- Ga3Al2Sb5 [Imm2]: r2SCAN enthalpy of formation -0.24 eV per atom
- Sn4SeS7 [R3m]: PBE (remark: doubtful: it includes the strain energy of another functional's geometry) energy relative to the composition-weighted average of SnS2 and SnSe2 in their Fd-3m forms 1.488 meV per atom
- Ga4InAs5 [R3m], (11-20) facet, 6.2 Å thin film: PBE EA 4.58 eV
- H4FeMnO4 [P2/m], sheet, 2 layers: rVV10 (remark: not the ground state) VBM depth below vacuum 1.89 eV
- LuSi2TaO8 [I-4], neutral Si vacancy (site 1 of 2), 24-atom cell, from the pure elements: RPBE (remark: doubtful: it includes the strain energy of another functional's geometry) formation enthalpy 11.36 eV
- α-Si3N4 [P31c], neutral vacancy on the N sublattice (site 2 of 4), periodic cell with 28 atoms: HSEsol theoretical max. energy gap near EF 3.096 eV, theoretical energy separation between the highest filled and lowest empty states 0.000 eV, total magnetic moment per cell 1 Bohr magnetons, largest single-site spin moment (m_max) 0.109 Bohr magnetons; vs experiment: undoped Si3N4 (P31c): optical gap = 5.6 eV (powder, diffuse reflectance edge)
- Al2NiMn [P4/mmm], (110) facet, 9.9 Å thin film: PBE net magnetic moment μ 0.64 μB/atom
- Ti2ZrSc4O12 [R-3]: rigid-ion Morse (force field) compression modulus 219 GPa
- Nb2CN [Pmmn], neutral interstitial C, periodic cell with 32 atoms: PBEsol electronic density of states near the Fermi level (within about 0.4 eV) 0.388 states/eV per atom
- AlIn3O6 [R3], Cd dopant on an In site (site 1 of 3), 1/12 substitution: PBEsol total magnetic moment per cell 0.999 Bohr magnetons, largest single-site spin moment (m_max) 0.096 Bohr magnetons
- hexagonal FeTe [P63/mmc], (11-20) facet, 4.0 Å thin film: LDA net magnetic moment μ 0.62 μB/atom
- Zr2NbMn8Al [P3m1]: SevenNet-0 (machine-learned potential) volume 13.6 Å^3/atom